DFT results

[PBEsol] SrGeTeO₆ (space group P312, No. 149): volume = 13.5 Å³ per atom [measured: volume = 13.34 Å³/atom (diffraction)]